DFT results

formula, symmetry, case, functional, remark, result, expt.
orthorhombic TcPt3O6, Cmmm, -, PET-MAD-S 1.6 (machine-learned potential), doubtful: it relaxed to a cell whose proportions differ from the given one's by over 8%, mean atomic volume 11.3 Å³ per atom, -
TiTaIrRu5, Pmm2, -, DFT-PBEsol, -, ΔHf -0.28 eV/atom, -
trigonal Ti6Al2O, P-3m1, pressurized to 9 GPa, DFT-r2SCAN, -, power reflection coefficient at 589 nm 53.19 %; optical constant n at 589 nm 3.232; imaginary refractive index (589 nm) 3.115; optical constant n at 193 nm 1.424; imaginary refractive index (193 nm) 1.904, -
trigonal IrSF, P3m1, -, r²SCAN+D3(BJ), -, elastic stiffness constant C13 31.98 GPa; elastic stiffness constant C33 44.82 GPa; elastic stiffness constant C44 22.78 GPa; polycrystalline Poisson's ratio ν (Hill average) 0.246, -
rhombohedral In5Ga2PSb6, R3m, under biaxial strain of -1% in the (0001) plane, vdW-DF2, -, mean atomic volume 35.8 Å³ per atom, -
Pb2CrWO6, Fm-3m, -, r²SCAN+rVV10, -, magnetic moment 0.20 μ_B/atom, -
orthorhombic Ca3Cu2O5, Immm, under biaxial strain of +0.5% in the (010) plane, DFT-PBEsol, -, mean atomic volume 12.1 Å³ per atom, -
In2AgSb, Amm2, -, WC, doubtful, density of states N(E) averaged over approximately EF ± 0.2 eV 0.302 states/eV per atom, -
ScTiPbN, P-3m1, P-3m1 order with 17% unlike pairs, DFT-PBEsol, -, ΔHf -1.18 eV/atom, -
trigonal Ba6IrO, P-31m, -, DFT-r2SCAN, -, calculated energy gap 0.00 eV, -
trigonal Ba3MnBi2O9, P-3m1, -, CHGNet 0.3.0 (machine-learned potential), -, frequency of the lowest Γ-point optical mode (negative values denote imaginary frequencies) -73.95 cm^-1, -
tetragonal InScBi, P4/nmm, -, DFT-r2SCAN, -, mean atomic volume 26.9 Å³ per atom, -
monoclinic ZnCdVN3, Cm, at the lattice parameters of ZnCdTaN3, DFT-r2SCAN, -, onset energy of strong light absorption (abs. coeff. 10/μm) 2.122 eV; power reflection coefficient at 589 nm 33.97 %; optical constant n at 589 nm 3.740; imaginary refractive index (589 nm) 0.434; optical constant n at 193 nm 1.626; imaginary refractive index (193 nm) 1.778, -
tetragonal Fe2PdB2, P4/mbm, -, DFT-PBEsol, -, ΔHf -0.18 eV/atom, -
orthorhombic TlPS3, Immm, -, DFT-HSE06, -, mean atomic volume 26.9 Å³ per atom, volume 24.65 Å³/atom (diffraction)
rhombohedral CaCrBr6, R-3, -, DFT-r2SCAN, -, density of states N(E) averaged over approximately EF ± 0.2 eV 0.623 states/eV per atom; spin polarisation in the vicinity of the Fermi level 84.63 %; polycrystalline shear modulus in the Voigt-Reuss-Hill approximation 11.31 GPa; modulus of elasticity (Hill average) 29.47 GPa; elastic stiffness constant C11 40.55 GPa; elastic stiffness constant C12 15.05 GPa, -